{"compound": "ScTiNi2", "space_group": "P4/mmm", "method": "OFR2", "heat of formation [eV atom⁻¹]": -0.4}
{"compound": "HfTa2C", "space_group": "Cmmm", "system": "Cmmm ordering, 67% unlike pairs", "method": "SevenNet-l3i5 (machine-learned potential)", "volume [Å^3/atom]": 16}
{"compound": "RuRh2Al3", "space_group": "P4/mmm", "method": "r²SCAN", "volume [Å^3/atom]": 13}
{"compound": "Tl2Ag2SeS", "space_group": "Pmma", "method": "MACE-MPA-0 (machine-learned potential)", "total energy with respect to the P4mm-ordered phase [meV/atom]": 2.908}
{"compound": "MgPd5Al4", "space_group": "P4/mmm", "system": "biaxially strained by -1% in the (100) plane", "method": "r²SCAN", "unit cell dimension c [Å]": 15.41, "crystal density [g/cm³]": 7.633, "mean nearest-neighbour distance [Å]": 2.629, "shortest center-to-vertex distance in the Mg coordination polyhedron [Å]": 2.781, "maximum distance from Mg to its first-shell neighbors [Å]": 3.165, "strain component in the direction normal to (100) [%]": 1.298}
{"compound": "MoCu3S4", "space_group": "P-43m", "system": "same cell size and shape as MoCu3Se4", "method": "GGA-PBEsol", "electronic DOS in a window of about ±0.2 eV centered on the Fermi energy [states/eV per atom]": 0.628, "spin polarization around the Fermi energy [%]": 68.20, "arithmetic mean of the Voigt and Reuss shear moduli [GPa]": 15.37, "E_VRH [GPa]": 39.49, "C11 [GPa]": 47.06, "C12 [GPa]": 22.24}
{"compound": "ordered CaAl1.5Ga2.5", "space_group": "C222", "method": "GGA-PBEsol", "volume [Å^3/atom]": 20}
{"compound": "xenon(II) fluoride (XeF2)", "space_group": "I4/mmm", "system": "uniaxial strain ∥ [001]: +1.5%", "method": "HSE06+D3", "lattice parameter a [Å]": 4.379, "unit cell dimension c [Å]": 7.258, "crystal density [g/cm³]": 4.040, "mean nearest-neighbour distance [Å]": 1.995, "shortest center-to-vertex distance in the F coordination polyhedron [Å]": 1.995, "maximum distance from F to its first-shell neighbors [Å]": 1.995, "measured": "unstrained XeF2 (I4/mmm): a = 4.219, c = 6.991 Å (single crystal, 100 K, single-crystal X-ray diffraction); unstrained XeF2 (tetragonal, I4/mmm): density = 4.32 g/cm³ (single crystal, from unit cell, X-ray and neutron diffraction)"}
{"compound": "ordered Ba0.5Sr0.5Cd", "space_group": "R3m", "method": "MACE-MPA-0 (machine-learned potential)", "arithmetic mean of the Voigt and Reuss shear moduli [GPa]": 8.35, "E_VRH [GPa]": 21.11, "C11 [GPa]": 32.93, "C12 [GPa]": 14.61, "C13 [GPa]": 9.04, "C33 [GPa]": 15.54}
{"compound": "FeNi5Pt", "space_group": "Imm2", "method": "PBEsol+DMFT", "largest paramagnetic-state d-shell local moment at long times [μ_B]": 2.456, "largest instantaneous d-shell moment m_inst [μ_B]": 2.729}
{"compound": "BaSrPb", "space_group": "P4/nmm", "method": "HSE", "calculated band gap [eV]": 0.3}
{"compound": "NbOBrI2", "space_group": "C2/m", "method": "vdW-DF-cx", "volume [Å^3/atom]": 28}
{"compound": "C2ClNO", "space_group": "P-1", "system": "pressurized to 1 GPa", "method": "GLLB-SC", "remark": "doubtful", "hole effective mass (harmonic mean over directions) [mₑ]": 5.458}
{"compound": "LaNiO3", "space_group": "Imma", "method": "HSEsol", "volume [Å^3/atom]": 11, "measured": "LaNiO3 (R-3c): volume = 11.25 Å³/atom (diffraction)"}
{"compound": "Mn2IrCo2PdGa2", "space_group": "P-4m2", "method": "BEEF-vdW", "electronic DOS in a window of about ±0.4 eV centered on the Fermi energy [states/eV per atom]": 0.444, "spin polarization around the Fermi energy [%]": 42.30, "largest local magnetic moment (spin contribution) [μ_B]": 3.315}
{"compound": "β-acetonitrile (ethanenitrile)", "space_group": "Cmc2_1", "method": "HSE06+D3", "volume [Å^3/atom]": 10, "measured": "volume = 10.74 Å³/atom (206 K, diffraction)"}